First-principles data

Crystal	Symmetry	measured	Theory	Atomic volume [Å^3/atom]
spinel Ni$_2$FeS$_4$	-	volume 15.14 Å³/atom (diffraction)	SevenNet-l3i5 (machine-learned potential)	14.7
TiTaCAl	R3m	-	PBE	14.3
CoF2	P42/mnm	volume 11.68 Å³/atom (diffraction)	PBEsol	11.4
SiC$_3$	P$\bar{4}$m2	-	PBEsol	7.9
TaZrBa$_2$O$_6$	Fm$\bar{3}$m	-	LDA	13.8
NiRu$_2$IrGe$_2$	P$\bar{4}$m2	-	PBE	14.2
nickel monoaluminide	P6/mmm	NiAl (Pm-3m): volume 11.96 Å³/atom (diffraction)	MACE-MPA-0 (machine-learned potential)	14.2
Hg4SeTeS2	Pmm2, No. 25	-	PET-OMat-S (machine-learned potential)	30.3
GeSb$_2$STe$_3$	R3m	-	rev-vdW-DF2	29.0
AlWN$_2$	P3m1	-	MACE-MPA-0 (machine-learned potential)	11.1
Cd$_2$ZnMg$_3$Te$_6$	Cm	-	CHGNet 0.3.0 (machine-learned potential)	33.9
K2PdBr3Cl	Amm2	-	PBEsol	31.8
BaCaTi2O6	P4/mmm, No. 123	-	r²SCAN	12.1
PtTiSe$_3$Te	Cm	-	PBE+D3(BJ)	22.1
ordered InP$_{0.25}$Sb$_{0.75}$	Amm2	-	PBE	33.8
ordered ZnSe$_{0.5}$Te$_{0.5}$	P3m1	-	LDA	24.4
Nb$_2$Ta$_2$Li$_2$AgKO$_{12}$	R3	-	PBE	12.4
SnZrO$_4$	I4$_1$/a	-	MACE-MPA-0 (machine-learned potential)	11.9
CaZn3O4	Amm2	-	WC	13.6
In$_3$AlPAs$_2$Sb	Pm	-	PBE	28.7
Sr$_5$Sb$_2$PO$_{12}$	P$\bar{1}$	-	PBE	14.1
PdCo$_2$	Immm	-	PBEsol	11.9
InAl$_2$Cu$_3$O$_6$	C2/m	-	MACE-MPA-0 (machine-learned potential)	11.5
InPb4Te5	I4/mmm	-	PBEsol	32.7
MoCrCN	P3m1	-	MACE-MPA-0 (machine-learned potential)	9.2
ordered GaSb$_{0.8}$As$_{0.2}$	I$\bar{4}$	-	PET-OMat-S+D3(BJ) (machine-learned potential)	27.5
Cd8Zn3HgS2Se10	P1	-	PET-OMat-S+D3(BJ) (machine-learned potential)	26.6
Ti2TaNbO8	Immm	-	MACE-MPA-0 (machine-learned potential)	11.5
HfTiS2Se2	P2/m	-	PBE+D3(BJ)	21.1
SnSi2	P-1	-	PBEsol	24.2
molybdenum(VI) oxide-II	-	MoO3 (Pnma): volume 12.68 Å³/atom (diffraction)	rev-vdW-DF2	12.8
Pt$_3$TiSi$_3$Ge	Pm	-	PET-OMAD-S (machine-learned potential)	15.3